According to r2SCAN, MnCrCl₄ (space group Fdd2) has a maximum magnetic moment on an individual atom of 4.40 μB, a spontaneous magnetization of 0.09 T and an energy by which FM order is favored over the best competing order of -23 meV per magnetic atom.
At the r2SCAN level, GdFe₂Co₄Si₂ (space group P4/mmm) shows a maximum magnetic moment on an individual atom of 7.15 μB, a spontaneous magnetization of 0.40 T, an abs(P(EF)) of 7 % and an energy by which FM order is favored over the best competing order of -13 meV per magnetic atom.
According to r2SCAN+U, Rb2InCrCl6 (space group Fm-3m) has a maximum magnetic moment on an individual atom of 2.93 μB, a spontaneous magnetization of 0.00 T and an energy by which FM order is favored over the best competing order of -29 meV per magnetic atom.
According to r2SCAN, MgV₂H₇ (space group I4/mmm) has a maximum magnetic moment on an individual atom of 1.28 μB, a spontaneous magnetization of 0.00 T, an abs(P(EF)) of 0.0 % and an energy by which FM order is favored over the best competing order of -222 meV per magnetic atom.
At the r2SCAN+rVV10 level, Co₂SeI₂ (space group I4̄m2) shows a maximum magnetic moment on an individual atom of 2.30 μB, a spontaneous magnetization of 0.00 T and an energy by which FM order is favored over the best competing order of -135 meV per magnetic atom.
At the r2SCAN+rVV10 level, Pb₂CuTeO₆ (space group I4/m) shows a maximum magnetic moment on an individual atom of 0.67 μB, a spontaneous magnetization of 0.00 T and an energy by which FM order is favored over the best competing order of -4 meV per magnetic atom.
According to r2SCAN+U, Fe7Ge4O16 (space group P2/m) has a maximum magnetic moment on an individual atom of 4.01 μB, a spontaneous magnetization of 1.19 T and an energy by which FM order is favored over the best competing order of 2 meV per magnetic atom.
According to r2SCAN+rVV10, SnV2O5 (space group Pmmn) has a maximum magnetic moment on an individual atom of 0.69 μB, a spontaneous magnetization of 0.00 T and an energy by which FM order is favored over the best competing order of -10 meV per magnetic atom.
According to r2SCAN+rVV10, CuH2F4 (space group P21/c) has a maximum magnetic moment on an individual atom of 0.73 μB, a spontaneous magnetization of 0.00 T and an energy by which FM order is favored over the best competing order of -25 meV per magnetic atom.
According to r2SCAN+rVV10, vanadium trichloride (space group R3̄c) has a maximum magnetic moment on an individual atom of 1.77 μB, a spontaneous magnetization of 0.28 T, an abs(P(EF)) of 100 % and an energy by which FM order is favored over the best competing order of 27.7 meV per magnetic atom.
At the r2SCAN+U level, Mn₃MoO₆ (space group R3) (remark: the magnetic order is undecided) shows a maximum magnetic moment on an individual atom of 4.14 μB, a spontaneous magnetization of 0.51 T and an energy by which FM order is favored over the best competing order of -19 meV per magnetic atom.
According to r2SCAN, CrV2O7 (space group P-1) has a maximum magnetic moment on an individual atom of 1.59 μB and a spontaneous magnetization of 0.00 T.
According to r2SCAN+rVV10, TaNbS₄ (space group P6̄m2) has a maximum magnetic moment on an individual atom of 0.42 μB, a spontaneous magnetization of 0.00 T, an abs(P(EF)) of 0.0 % and an energy by which FM order is favored over the best competing order of -15 meV per magnetic atom.
According to r2SCAN, LiCa₂Ir₃ (space group R3̄m) has a maximum magnetic moment on an individual atom of 0.48 μB, a spontaneous magnetization of 0.14 T, an abs(P(EF)) of 32 % and an energy by which FM order is favored over the best competing order of 2 meV per magnetic atom.
At the r2SCAN level, Tm₆MnBi₂ (space group P6̄2m) (remark: 4f moments left out) shows a maximum magnetic moment on an individual atom of 3.56 μB, a spontaneous magnetization of 0.04 T, an abs(P(EF)) of 21 % and an energy by which FM order is favored over the best competing order of 41 meV per magnetic atom.
When Pu2O3 (P-3m1) is measured, the ordered moment is 0.6 μB (for Pu, below 19 K, by neutron diffraction, on a polycrystal). At the r2SCAN level, hexagonal plutonium(III) oxide (remark: the magnetic order is undecided) shows a maximum magnetic moment on an individual atom of 4.28 μB, a spontaneous magnetization of 0.00 T and an energy by which FM order is favored over the best competing order of 0.0 meV per magnetic atom.